Computed values

Calculations on a (100)-oriented slab of TiO$_2$ (approximately 9 Å thick) with DFT (r2SCAN) yield a calculated minimum direct band gap of 2.752 eV.
As measured, bulk SiO2 (P42/mnm) has an optical gap of 8.75 eV (single crystal, 290 K, optical absorption threshold). Calculations on the (100) facet of α-cristobalite SiO$_2$ (10.1 Å slab) with hybrid DFT (HSE06) yield a calculated minimum direct band gap of 4.223 eV.
Calculations on BiSbSe$_3$ in Pnma with PW91 yield a calculated minimum direct band gap of 0.954 eV.
With DFT-PBE, we obtain for the (11-20) facet of ordered AlP$_{0.5}$As$_{0.5}$ in R3m (7.9 Å slab) a calculated minimum direct band gap of 1.593 eV.